Simulation summary

formula	space group	system	lab value	theory	remark	result
Mg₄S₂SeTe	Imma	point defect P_S (site 1 of 2), substitution level 1/8	-	DFT (PBEsol)	-	cell length a 7.568 Å; b-axis length 10.92 Å; c lattice constant 7.810 Å; mean dopant–neighbour distance over the 6 closest atoms 2.660 Å; ΔV_atom/V_atom 0.056 %
Mo₃TiN₄	P-6m2	neutral point defect Va_Ti, supercell size: 32 atoms	-	DFT (PBEsol)	-	N(E) within ~0.4 eV of E_F 0.412 states/eV per atom
BaSeS	Cc	(010) surface, 7.2 Å film	-	HSE06@PBE	-	electron affinity 2.30 eV
OsMg₂H₆	Fm-3m	-	-	DFT (PBEsol)	-	formation energy from the elements -0.40 eV atom⁻¹
CuBS2	I-42d	Ge substituting for B, 1 in 8	-	PBE+D3	-	substitutional energy 1.85 eV
orthorhombic SnPd	-	(001) face, thickness t = 6.3 Å	-	DFT (PBE)	doubtful: it includes the strain energy of another functional's geometry	surface energy σ 0.91 J/m^2
Sn₅CdO₆	Pmm2	neutral point defect Va_O (site 4 of 4), supercell size: 24 atoms	-	r2SCAN+D3(BJ)	-	average displacement of first-nearest-neighbor atoms away from the defect site -0.119 Å; maximum atomic displacement in the host lattice 0.541 Å
Pt₂GeSi	-	thin (100)-oriented layer, ~7 Å thick, indexed on the ordered crystal's axes	-	DFT-LDA	-	work function Φ 5.03 eV
W₄SSe₇	P3m1	neutral point defect S_W (site 2 of 4), supercell size: 36 atoms	-	PBE+D3(BJ)	-	average displacement of first-nearest-neighbor atoms away from the defect site 0.067 Å; maximum atomic displacement in the host lattice 0.145 Å
SrMg2N2	P-3m1	-	-	DFT (PBE)	-	volume per atom 14.7 A^3/atom
Nb₂AsP	Imm2	(010) face, thickness t = 6.8 Å	-	DFT (PBEsol)	-	N(E) within ~0.2 eV of E_F 0.581 states/eV per atom
ZrWSi₂	Pmc2₁	-	-	DFT (PBEsol)	doubtful: it relaxed to a cell whose proportions differ from the given one's by over 8%	N(E) within ~0.2 eV of E_F 0.664 states/eV per atom
In₂SeS	Pmn2₁	neutral point defect S_Se, supercell size: 32 atoms	-	DFT (PBEsol)	-	average displacement of first-nearest-neighbor atoms away from the defect site -0.072 Å; maximum atomic displacement in the host lattice 0.083 Å
ZnMgSe₂	R3m	-	-	PBEsol+D3	-	minimum optical phonon frequency ω_min at the Γ point (imaginary modes negative) 50.49 1/cm
hexagonal Na3Bi	P63/mmc	(0001) surface, 14.4 Å film	Na3Bi (6-layer polytype, P63/mmc): band gap 0.07 eV (film, 3 layers, 4.5 K, scanning tunnelling spectroscopy)	HSE06 hybrid DFT	-	calculated VBM–CBM gap 0.45 eV
Y₄PN₃	Pm-3m	-	-	DFT (PBE)	-	volume per atom 16.9 A^3/atom